Q: What does GGA-PBE give for monoclinic cesium indium telluride CsInTe3 (P21/c)?
A: The hole effective mass (harmonic mean over directions) is 1.158 mₑ.

Task: estimate the rev-vdW-DF2 result for the (110) surface plane of tetragonal HfPdBi intermetallic (I4mm) (9.6 Å film).
Answer: workfunction 4.17 eV

Q: What does rSCAN give for Cl substituting for C (next to 1 Nb and 5 Ta) in Ta3NbC4 (Cmmm) (1 in 16)?
A: The density of states within about 0.4 eV of the Fermi energy is 0.336 states/eV per atom.

Task: estimate the MACE-MPA-0 (machine-learned potential) result for triclinic In6Ga2BAl3Sb12 (P1).
Answer: compression modulus 46 GPa

Q: What does RPBE give for the (11-20) surface plane of rhombohedral gallium aluminum phosphide GaAlP2 (R3m) (3.9 Å film)?
A: The electron affinity (EA) is 3.51 eV.

Q: What does GGA-PBEsol give for the (11-20) surface plane of AlB2-type vanadium diboride (9.0 Å film)?
A: The calculated VBM–CBM gap is 0.00 eV.
Experimentally, bulk VB2 (P6/mmm) has a band gap of 0 eV (a metal, no gap).

Task: estimate the DFT-LDA result for the (010) surface plane of orthorhombic Hf4CN (Cmmm) (7.6 Å film).
Answer: density of states within about 0.2 eV of the Fermi energy 0.874 states/eV per atom

Q: What does GGA-PBEsol give for a neutral Hf vacancy (site 1 of 2) in Hf3TiC4 (C2/m) (32-atom cell)?
A: The average outward displacement of the defect's nearest neighbors is 0.076 Å and the maximum atomic displacement in the host lattice is 0.085 Å.

Q: What does GGA-PBEsol give for Sb on the Ge site in monoclinic W2GeSi3 (P2/m) (1 in 4)?
A: The energy of substitution is 1.76 eV.

Task: estimate the GGA-PBEsol result for a neutral vacant Nb site (3-fold site) in trigonal tantalum niobium nitride Ta2NbN3 (P3) (36-atom cell).
Answer: density of states within about 0.4 eV of the Fermi energy 0.212 states/eV per atom

Q: What does GGA-PBEsol give for P on the O site (3-fold site) in monoclinic zirconia (P21/c) (1 in 16)?
A: The net μ_spin per cell is 1 μ_B and the largest atomic spin magnetic moment is 0.357 μ_B.

Q: What does r2SCAN meta-GGA give for substitutional I in trigonal tellurium (P3221) (1 in 27)?
A: The energy of substitution is 0.29 eV.

Task: estimate the GGA-PBE result for a neutral vacant O site (next to 1 Ti) in tetragonal Pb2ZrTiO6 (PZT 50/50) (P4mm) (30-atom cell, from the pure elements).
Answer: E_f 4.66 eV

Q: What does r2SCAN meta-GGA give for monoclinic Al2GaInScN5 (Cm) (remark: doubtful: it includes the strain energy of another functional's geometry)?
A: The alloy formation enthalpy from the Imm2 parent compounds In2GaAl2N5 and Sc2GaAl2N5 is -4.322 meV per atom.

Task: estimate the GGA-PBEsol result for the (100) surface plane of ε-SnAg3 (Pmmn) (11.9 Å film).
Answer: mean nearest-neighbour distance 2.916 Å, slab thickness d between the centres of the outermost atoms 9.825 Å and minimum distance between any two atoms 2.896 Å

Q: What does GGA-PBE give for LiNbO3-type FeScO3?
A: The largest atomic spin magnetic moment is 3.699 μ_B.
Measurements on it find an ordered moment of 3.71 μB (for Fe, roughly, at 5 K).

Q: What does GGA-PBE give for As on the Si site (site 3 of 3) in tetragonal cobalt nickel silicide CoNi4Si10 (I4/mmm) (5% As)?
A: The a is 3.857 Å, the cell parameter along the c axis is 27.11 Å, the average distance from the impurity site to the 10 nearest atoms is 2.610 Å and the lattice volume change on a per-atom basis is 1.369 %.

Q: What does DFT-LDA give for K2AgInCl6 (Fm-3m)?
A: The compression modulus is 39 GPa.

Task: estimate the HSE06@PBE result for a 2D form of tetragonal PbO (lead(II) oxide) (P4/nmm) (1 layer).
Answer: electron affinity (EA) 1.83 eV

Q: What does GGA-PBE give for the (10-10) surface plane of hexagonal ZrN (zirconium nitride) (P63/mmc) (11.1 Å film)?
A: The mean nearest-neighbour distance is 2.254 Å, the slab thickness d between the centres of the outermost atoms is 9.684 Å and the minimum distance between any two atoms is 2.207 Å.

Q: What does GGA-PBEsol give for a neutral vacant C site (next to 6 Nb) in cubic niobium tungsten carbide Nb3WC4 (Pm-3m) (32-atom cell)?
A: The density of states within about 0.4 eV of the Fermi energy is 0.433 states/eV per atom.

Task: estimate the GGA-PBEsol result for a neutral vacant Ge site (site 3 of 5) in trigonal Ge5Sn (P3m1) (24-atom cell).
Answer: density of states within about 0.4 eV of the Fermi energy 0.249 states/eV per atom

Task: estimate the MACE-MPA-0 (machine-learned potential) result for the (010) surface plane of orthorhombic Nb2O5 (niobium pentoxide) (Pmmn) (13.0 Å film).
Answer: specific surface energy 0.69 J/m²

Q: What does HSE06@PBE give for the (001) surface of rutile GeO2 (P42/mnm) (5.8 Å film)?
A: The calculated VBM–CBM gap is 4.23 eV.
Measurements on bulk GeO2 (rutile, P42/mnm) find a band gap of 4.68 eV.